Simulation summary

TiNiGe2Si2 (space group C2, monoclinic), at 20 GPa by r²SCAN -> volume 13 Å³ per atom
Ta4Nb2N3 (space group Cm), +2% biaxial strain in the (001) plane by PET-OMat-S (machine-learned potential) -> volume 14 Å³ per atom
Ga4Sb3As (space group R3m) by SevenNet-0 (machine-learned potential) -> volume 28 Å³ per atom
ordered Ge0.5Si0.5O2 (space group Pmn2_1, orthorhombic) by MACE-MPA-0 (machine-learned potential) -> volume 9 Å³ per atom
ZrTiTa2Si2 (space group Amm2, orthorhombic) by LDA -> volume 16 Å³ per atom
HfZr3S8 (space group P1), -0.8% uniaxial strain along [100] by GFN1-xTB (tight binding) -> volume 21 Å³ per atom
WMo2S6 (space group Cm, monoclinic) by PBE+D3(BJ) -> volume 17 Å³ per atom
SrPbSn2O6 (space group I-42m), +2% uniaxial strain along [001] by MACE-MPA-0 (machine-learned potential) -> volume 14 Å³ per atom
HfSnGe2O8 (space group Cmm2, orthorhombic), +2.25% biaxial strain in the (001) plane by MACE-MPA-0+D3(BJ) (machine-learned potential) -> volume 11 Å³ per atom
MnFeCoNi (space group P2/m, monoclinic), -2.25% biaxial strain in the (001) plane by MEAM (force field) -> volume 11 Å³ per atom
SrH2 (space group P42/mnm) by LDA -> volume 19 Å³ per atom [experiment: SrH2 (Pnma): volume 14.93 Å³/atom (293 K, diffraction)]
In4C2TeSe (space group R3m, rhombohedral) by PBE+D3(BJ) -> volume 24 Å³ per atom
Ba2SrCo3O6 (space group P6_322, hexagonal) by PBE+U -> volume 18 Å³ per atom
ScYN2 (space group C2) by PBE -> volume 13 Å³ per atom
Cr2VAs2I2 (space group C2/m, monoclinic) by PBEsol -> volume 22 Å³ per atom
Y2CdSe4 (space group P-6m2, hexagonal), at 1.5 GPa by PET-MAD-S 1.6 (machine-learned potential) -> volume 32 Å³ per atom
wurtzite CdO by PET-OMat-S (machine-learned potential) -> volume 17 Å³ per atom [experiment: CdO (Fm-3m): volume 12.94 Å³/atom (diffraction)]
CsKF2 (space group P4/mmm) by PET-OMat-S (machine-learned potential) -> volume 25 Å³ per atom
Ta4CN3 (space group Cmmm) by LDA -> volume 10 Å³ per atom
PdAuSn2 (space group P-3m1, trigonal) by PET-OMat-S (machine-learned potential) -> volume 22 Å³ per atom
InGa3Sb4 (space group P3m1) by PBEsol -> volume 30 Å³ per atom
CuAl3 (space group Pm-3m, cubic) by PBE -> volume 15 Å³ per atom
ZnSnPAs (space group Pmm2, orthorhombic), -1% uniaxial strain along [010] by PET-OMat-S (machine-learned potential) -> volume 25 Å³ per atom
beta-Li2SO4 (space group P2_1/c, monoclinic), -1.5% uniaxial strain along [010] by MACE-MPA-0 (machine-learned potential) -> volume 12 Å³ per atom [experiment: unstrained Li2SO4 (P21/c): volume 11.70 Å³/atom (diffraction)]
TiSiC2 (space group P6_3mc, hexagonal) by PBE -> volume 12 Å³ per atom
Co2PtNiSi4 (space group Pm), -2.4% uniaxial strain along [010] by r²SCAN -> volume 12 Å³ per atom
In2GaAlO6 (space group P-6m2, hexagonal) by PBEsol -> volume 11 Å³ per atom
calcite-type ScBO3 (space group R-3c, rhombohedral) by AM05 -> volume 10 Å³ per atom [experiment: volume 9.93 Å³/atom (diffraction)]
CdMnSeTe (space group Cm, monoclinic) by r²SCAN -> volume 30 Å³ per atom
HfSi2GeO8 (space group P-1, triclinic) by r²SCAN -> volume 9 Å³ per atom
CuAu-I ordered InGaAs2 (space group P-4m2), +1.5% biaxial strain in the (001) plane by r²SCAN -> volume 26 Å³ per atom
BaSrSnTiO6 (space group Pmm2, orthorhombic) by SevenNet-l3i5 (machine-learned potential) -> volume 14 Å³ per atom